At the HSE06 level, PdSeS [P21/c] shows a calculated widest band gap in the vicinity of the Fermi level of 0.430 eV and a calculated E_gap (HOMO-LUMO) of 0.430 eV. As measured, PdSeS (PdS2 type) has a band gap of 0.65 eV.
According to LDA, a neutral Co vacancy in ZrCo2 [Fd-3m] (24-atom cell, Zr-rich) (remark: doubtful: it includes the strain energy of another functional's geometry) has a defect formation energy of 2.10 eV.
According to PBE, a neutral arsenic vacancy (VAs) (next to 1 Al and 3 Ga) in Ga2Al2PAs3 [P3m1, No. 156] (32 atoms per supercell) has an average displacement of first-nearest-neighbor atoms away from the defect site of -0.126 angstrom and a maximum change in position of a host atom of 0.204 angstrom.
At the PBE level, the (0001) facet of Pt2Si3 [P63/mmc, No. 194] (18.2 Å thick film) shows a surface energy of 1.11 J/m2.
At the HSE06 level, the (110) surface of CdZnTe2 [I-42d] (8.9 Å film) shows a calculated smallest direct gap of 2.478 eV.
According to PBEsol, an ultrathin sheet of Bi4Sb4Se7STe4 (remark: doubtful: the cell and its end members may not have kept one structure) has a mixing energy relative to isostructural BiSbSe2Te and BiSbS2Te sheets of 0.739 meV per atom.
According to PBE, a neutral tellurium vacancy (VTe) (site 3 of 5) in WMo3Se3Te5 [Pm, No. 6] (vs. pure elements, 24 atoms/cell) (remark: doubtful: it includes the strain energy of another functional's geometry) has a defect formation energy of 2.12 eV.
According to HSE06, phosphorus replacing selenium (PSe) (site 1 of 3) in Hf2ZrSe6 [P-3m1, No. 164] (sublattice concentration 1/24) (remark: doubtful) has a total spin moment ms of the cell of 0.499 μ_B and a maximum local spin moment of 0.087 μ_B.
At the PBEsol level, fcc Ir shows an electronic density of states near the Fermi level (within about 0.4 eV) of 0.947 states/eV per atom.
According to PBE, the (11-20) facet of ordered Mg0.5Zn0.5O [P3m1, No. 156] (9.9 Å thick film) has an ionisation energy of 5.77 eV.
According to HSE06@PBE, the (11-20) facet of CdPbSSe [R3m, No. 160] (6.1 Å thick film) has an ionisation energy of 5.64 eV.
According to LDA, the (11-20) surface of MoP [P-6m2] (8.0 Å film) has a work function Φ of 4.77 eV.
According to PBEsol, a neutral arsenic vacancy (VAs) (site 1 of 2) in B3As2Sb [P3m1, No. 156] (24 atoms per supercell) has a total spin moment ms of the cell of 1 μ_B and a maximum local spin moment of 0.124 μ_B.
According to r²SCAN+D3(BJ), HfTi2VO8 [Pm] has a calculated widest band gap in the vicinity of the Fermi level of 0.789 eV and a calculated E_gap (HOMO-LUMO) of 0.789 eV.
According to PBE, Li4TaBiNb2O12 [R3, No. 146] has a hole effective mass (harmonic mean over directions) of 2.465 mₑ.
According to CHGNet 0.3.0+D3(BJ) (machine-learned potential), WMo2S6 [Cm] has a volume per atom of 17.4 Å³ per atom.
According to PBE, MgZnTe2 [Pmn21] has an a-axis lattice constant of 4.461 angstrom, a lattice parameter b of 7.806 angstrom, a length of lattice vector c of 7.307 angstrom, a mass per unit volume of 4.501 g/cm^3, an average nearest-neighbor distance of 2.708 angstrom and a separation of the closest pair of atoms of 2.675 angstrom.
According to PBEsol, a neutral oxygen vacancy (VO) (6-fold site) in Sr2TiSnO6 [I4/m, No. 87] (vs. pure elements, 30 atoms/cell) has a defect formation energy of 4.58 eV.
According to PW91, SnGeTi2O8 [Pmmm] (remark: doubtful: it includes the strain energy of another functional's geometry) has a ΔE_mix vs. Pmmm GeTiO4 and Pmmm SnTiO4 of 13.46 meV per atom.
According to LDA, the (100) facet of ordered PbS0.8Se0.2 [I4/mmm, No. 139] (4.2 Å thick film) has an average nearest-neighbor distance of 2.695 angstrom, a distance between the top and bottom atomic planes of the slab of 2.439 angstrom and a separation of the closest pair of atoms of 2.675 angstrom.
According to LDA, the (11-20) facet of AgInTe2 [R3m, No. 160] (9.3 Å thick film) has a calculated VBM–CBM gap of 0.44 eV. Experimentally, bulk AgInTe2 (I-42d) has a band gap of 1.03 eV.
At the PBEsol level, the (111) facet of Cs2IrCl6 [Fm-3m, No. 225] (11.7 Å thick film) shows an average nearest-neighbor distance of 2.595 angstrom, a distance between the top and bottom atomic planes of the slab of 8.591 angstrom and a separation of the closest pair of atoms of 2.320 angstrom.
According to PET-MAD-S 1.6 (machine-learned potential), the (11-20) surface of AgIn [P3m1] (4.9 Å film) has a surface energy of 0.59 J/m2.
According to GW (G0W0 from PBEsol), HfZr2O6 [C2] has a calculated VBM–CBM gap of 6.28 eV.
According to MACE-MPA-0 (machine-learned potential), RuNiSi4 [R-3m, No. 166] has a volume per atom of 14.4 Å³ per atom.
According to PBEsol, a (110)-oriented slab of Ni (with a thickness of about 7 Å) has a total magnetic moment per atom of 0.68 Bohr magnetons per atom.
According to r2SCAN, CeLaTe6 [Amm2] (remark: doubtful) has an electronic density of states near the Fermi level (within about 0.2 eV) of 0.342 states/eV per atom and a spin polarization ratio near the Fermi energy of 43.69 %.
According to PBE, TaRu2Al [P4/mmm, No. 123] has a volume per atom of 14.8 Å³ per atom.
At the LAK level, the (110) facet of PbSnTe2 [P4/mmm, No. 123] (12.7 Å thick film) shows an ionisation energy of 4.09 eV.
According to PBE, a neutral indium vacancy (VIn) (site 2 of 2) in ZnIn2Te4 [I-4, No. 82] (vs. pure elements, 35 atoms/cell) (remark: doubtful: it includes the strain energy of another functional's geometry) has a defect formation energy of 2.09 eV.
At the RPBE level, a neutral O vacancy (4-fold site) in hexagonal La2O3 [P-3m1] (30-atom cell, O-rich) (remark: doubtful: it includes the strain energy of another functional's geometry) shows a defect formation energy of 6.36 eV.
According to PBE, the (001) facet of NiSi [Pmmn, No. 59] (9.4 Å thick film) (remark: doubtful: it includes the strain energy of another functional's geometry) has a surface energy of 1.85 J/m2.